r2SCAN meta-GGA gives Co3 F2 Nb4 O12 [R-3m, rhombohedral] a largest on-site spin moment of 2.760 Bohr magnetons.
r2SCAN meta-GGA predicts that Li2MnSi2O6 [C2/c] has a net magnetic moment μ of 0.46 μB per atom.
PET-MAD-S 1.6 (machine-learned potential) predicts that As1 B1 In1 N1 [R3m, rhombohedral] has a formation energy per atom of -0.19 eV atom⁻¹.
PET-MAD-S 1.6 (machine-learned potential) gives Ge1 Pd1 Y1 [F-43m, cubic] a compression modulus of 92 GPa.
DFT-LDA predicts that Mo1 Se4 V1 [Pc, monoclinic] (constrained to the ZrVSe4 lattice) has an electronic DOS in a window of about ±0.4 eV centered on the Fermi energy of 0.803 states/eV per atom, an electron spin polarization in an energy window around EF of 27.78 % and a largest on-site spin moment of 1.550 Bohr magnetons.
DFT (PBE) predicts that Zn7S4Se3 [R3m] (R3m order with 29% unlike pairs) has an atomic volume of 21.5 A^3/atom.
DFT-LDA predicts that rock-salt SrSe [Fm-3m, cubic] (ε_biax = +3% in the (001) plane) has a harmonic mean of the directional hole effective masses of 0.419 mₑ, an energy difference ΔE with respect to the unstrained lattice of 18.49 meV/atom and an avg. in-plane stress (+ = tension) of 3.221 GPa.
DFT (PBEsol) predicts that Ce1 Ir5 [P6/mmm, hexagonal] (external pressure of 10 GPa) has an electronic DOS in a window of about ±0.2 eV centered on the Fermi energy of 1.168 states/eV per atom.
PET-MAD-S 1.6 (machine-learned potential) gives Sr2CaTi3O9 [P4/mmm] (at 1.5 GPa) an atomic volume of 11.7 A^3/atom.
DFT (PBE) gives Ag1 Li1 S1 [F-43m, cubic] a calculated band-gap energy of 0.56 eV.
mBJ gives SnSiO4 [P2] (+2% uniaxial strain along [010]) an electron effective mass m* of 0.67 mₑ.
PW91 gives CuAlO2 [P63/mmc] (on the lattice of CuGaO2) a calculated Eg (direct) of 2.368 eV.
r2SCAN meta-GGA predicts that Ge3 Sn2 [Cm, monoclinic] has an atomic volume of 27.5 A^3/atom.
PET-OMat-S (machine-learned potential) gives Au1 Sb1 Sn2 [P-3m1, trigonal] a Voigt–Reuss–Hill shear modulus of 6.59 GPa, a Hill Young's modulus EH of 18.71 GPa, a C11 of 47.06 GPa, a C12 of 34.64 GPa, a C13 of 52.43 GPa and a C33 of 73.99 GPa.
GFN1-xTB (tight binding) gives SnSi4C5 [P3m1] a C13 of 80.89 GPa, a C33 of 423.3 GPa and a C44 of 92.04 GPa.
SevenNet-0 (machine-learned potential) gives O8 Si3 Sn1 [C2, monoclinic] a lowest optical phonon frequency at Γ (imaginary shown as negative) of 67.18 cm^-1.
r2SCAN meta-GGA predicts that N2 Ta1 V1 [Pmm2, orthorhombic] (under uniaxial strain of -3% in the [100] direction) has an atomic volume of 9.5 A^3/atom.
mBJ gives Ge1 S2 Se2 Si1 [P1, triclinic] (P1 configuration, 58% heteroatomic pairs) an electron effective mass m* of 0.95 mₑ.
DFT (PBE) predicts that Al5 As7 Ga1 In1 [Cm, monoclinic] (under uniaxial strain of -1% in the [010] direction) has an atomic volume of 24.2 A^3/atom.
DFT (PBE) predicts that Ge1 Hf1 N4 Pb2 [Cm, monoclinic] has an atomic volume of 16.8 A^3/atom.
PET-OMat-S (machine-learned potential) gives Co1 Fe9 Pd1 Pt1 [Pm, monoclinic] a Voigt–Reuss–Hill shear modulus of 56.81 GPa, a Hill Young's modulus EH of 152.7 GPa, a Poisson's ratio (Voigt–Reuss–Hill average) of 0.344, a longitudinal wave speed cL in a polycrystal of 5.016 km s⁻¹, a vt (polycrystal) of 2.445 km s⁻¹ and a Debye temperature from elastic constants of 351.7 K.
GFN1-xTB (tight binding) predicts that zinc-blende SiGe has a Voigt–Reuss–Hill shear modulus of 39.16 GPa, a Hill Young's modulus EH of 100.3 GPa and a ΔE (vs. R3 phase) of 1.12 meV/atom.
r2SCAN meta-GGA predicts that H1 K1 [Fm-3m, cubic] has a calculated band-gap energy of 3.89 eV.
DFT (PBE) gives Bi1 Li2 O6 Sb1 [P4/m, tetragonal] a lattice parameter a of 5.539 angstrom, a length of lattice vector c of 4.059 angstrom, a ρ of 5.875 g/cm3, a ⟨dNN⟩ of 2.091 angstrom, a shortest Li–X distance (X in the first shell) of 2.406 angstrom and a largest Li–ligand distance in the first coordination shell of 2.406 angstrom.
optB88-vdW gives C2 O6 Ti1 [C222, orthorhombic] an electron effective mass m* of 2.02 mₑ.
DFT (PBEsol) gives Ba2TaSnO6 [P4/mmm] (remark: doubtful: the k-mesh, or the interpolation on it, may be too coarse) a shortest O–X distance (X in the first shell) of 2.007 angstrom and a largest O–ligand distance in the first coordination shell of 2.139 angstrom.
DFT (PBE) gives Cu2 Te2 Tl1 [I4/mmm, tetragonal] (external pressure of 3 GPa) a lattice parameter a of 3.931 angstrom, a length of lattice vector c of 15.21 angstrom, a ρ of 8.292 g/cm3, a ⟨dNN⟩ of 2.787 angstrom, a shortest Tl–X distance (X in the first shell) of 3.468 angstrom and a largest Tl–ligand distance in the first coordination shell of 4.279 angstrom. As measured, Cu2 Te2 Tl1 (I4/mmm) at ambient pressure has c = 15.21 Å (single crystal, single-crystal X-ray diffraction).
MACE-MPA-0+D3(BJ) (machine-learned potential) gives Mo2 S7 Se1 W2 [Pm, monoclinic] (remark: without LO-TO splitting) a maximum zone-center phonon frequency (no LO-TO splitting) of 461 cm^-1.
PW91 gives Rh3 Se8 [R-3, rhombohedral] (remark: doubtful: it includes the strain energy of another functional's geometry) a formation energy per atom of -0.37 eV atom⁻¹.
r2SCAN meta-GGA predicts that Co1 Ni2 Pt1 Si4 [Pm, monoclinic] (under uniaxial strain of -1% in the [001] direction) has an atomic volume of 12.6 A^3/atom.
r2SCAN meta-GGA gives Mn3 O1 Pt1 [P-4m2, tetragonal] an atomic volume of 13.5 A^3/atom.
DFT (PBE) gives F4 K1 Mn1 Rb1 [I4mm, tetragonal] a lattice parameter a of 4.288 angstrom, a length of lattice vector c of 13.71 angstrom, a ρ of 3.366 g/cm3, a ⟨dNN⟩ of 2.303 angstrom, a shortest F–X distance (X in the first shell) of 2.114 angstrom and a largest F–ligand distance in the first coordination shell of 2.149 angstrom.